Mo3Se4 (space group P63/m, #176) / r2SCAN (remark: the magnetic order is undecided) / net magnetization 0.20 μ_B/atom
IrAuF7 (space group Imma, #74) / PBE / E_form -1.28 eV/atom
cubic Na2S / G0W0 with the Bethe-Salpeter equation (from r2SCAN) / theoretical E_g^opt (G0W0+BSE) 4.32 eV / G0W0-BSE energy of the first direct exciton 4.32 eV / theoretical binding energy of the exciton associated with the optical gap 0.46 eV
PdCaF6 (space group R-3, #148) / r2SCAN+rVV10 / elastic shear modulus 16 GPa / Young's modulus 42 GPa
Rb2MoCl4 (space group I4/mmm) / r2SCAN+rVV10 / E_form -1.81 eV/atom
CrSBr (space group F-43m) / HSE06 / theoretical smallest direct band-gap energy E_g,dir 2.44 eV [measured: CrSBr (Pmmn): band gap = 1.5 eV (single crystal, direct, approximate value)]
double perovskite NbLuCa2O6 / r2SCAN / theoretical energy gap 3.79 eV
Ba2PbWO6 (space group C2/m) / r2SCAN / density ρ 7.83 g/cm3 / decomposition energy (negative if stable) 62 meV per atom / atomisation energy per atom 5.74 eV/atom
NiLiO2 (space group P-1, #2) / r2SCAN / E_form -1.51 eV/atom [measured: NiLiO2 (R-3m): formation enthalpy = -593.2 kJ/mol (powder, 298 K, high-temperature oxide melt drop solution calorimetry)]
Ba2CaB2O6 (space group C2/m, #12) / r2SCAN+rVV10 / elastic shear modulus 37.9 GPa / Young's modulus 100 GPa
CoReB (space group Pnma, #62) / PBE / V/N 10.0 Å3/atom [measured: volume = 9.94 Å³/atom (diffraction)]
zinc-blende CoO (space group F-43m), element: Co / PBEsol+U+V (U and V by linear response) / energy gap at the PBEsol+U+V level 1.89 eV
ReO2Cl3 (space group P-1, #2) / r2SCAN+rVV10 / lattice energy 105.1 kJ mol⁻¹
NbOCl2 (space group C2) / r2SCAN / density ρ 3.49 g/cm3 / decomposition energy (negative if stable) -38 meV per atom / atomisation energy per atom 5.04 eV/atom
RhNaK2H6 (space group Fm-3m, #225) / r2SCAN / V/N 12.9 Å3/atom
CuAgK2F6 (space group Fm-3m, #225) / r2SCAN / V/N 14.6 Å3/atom